Calculated properties

According to r2SCAN+D3(BJ), Na2PtI6 (space group R-3) (-1.5% uniaxial strain along [11-20]) (remark: without LO-TO splitting) has a highest zone-center phonon of 178 cm-1.
At the PET-MAD-S 1.6 (machine-learned potential) level, Ga₃BP₄ (space group R3m) (+2% uniaxial strain along [0001]) shows a volume of 18.2 Å³/atom.
According to DFT-PBEsol, Na2AgInSe2 (space group P-6m2) has a volume of 22.7 Å³/atom.
At the DFT-HSE06 level, ordered MgTe₀.₂₅Se₀.₇₅ (space group Pm3̄m) shows a lowest optical phonon at the zone centre (negative if imaginary) of 58.09 cm⁻¹.
At the DFT-r2SCAN level, ordered Sc₀.₇₅In₀.₂₅N (space group Pmmm) (+1.2% biaxial strain in the (010) plane) shows a lattice constant a of 3.263 Å, a lattice constant b of 4.520 Å, a lattice constant c of 6.494 Å, a density of 5.301 g/cm³, a mean distance to the nearest neighbour of 2.257 Å and a shortest distance from Sc to its first shell of neighbours of 2.252 Å.
At the DFT-HSE06 level, ordered In₀.₅Al₀.₂₅Ga₀.₂₅Se (space group I4̄2m) shows a volume of 25.8 Å³/atom.
According to DFT-PBEsol, Al₉WTi₂ (space group Fmmm) has a lowest optical phonon at the zone centre (negative if imaginary) of 113.1 cm⁻¹, an electron-phonon coupling constant λ of 0.137 and an electrons' mean free path at 300 K of 13.32 nm.
At the BEEF-vdW level, Zn₂Ni₃La (space group P6/mmm) shows a volume of 16.0 Å³/atom.
According to DFT-PBEsol, Cu₂TiSi (space group F4̄3m) has an elastic Debye temperature of 313.4 K.
According to r2SCAN+D3(BJ), 3R-WS₂ (space group R3m) (-1.2% uniaxial strain along [1-100]) (remark: without LO-TO splitting) has a highest zone-center phonon of 441 cm-1. Measurements on WS2 (P63/mmc) find a highest zone-centre phonon of 438 cm⁻¹ (at 300 K, by infrared reflectance, on a pressed pellet).
According to rSCAN, ordered Cs₀.₂₅Rb₀.₂₅Li₀.₅Br₀.₅Cl₀.₅ (space group Amm2) (remark: doubtful: it includes the strain energy of another functional's geometry) has a formation energy of -2.03 eV/atom.
At the DFT-r2SCAN level, ordered AlP₀.₅As₀.₅ (space group P3m1) (+2.4% biaxial strain in the (0001) plane, other dimensions held) shows a calculated band gap of 2.06 eV.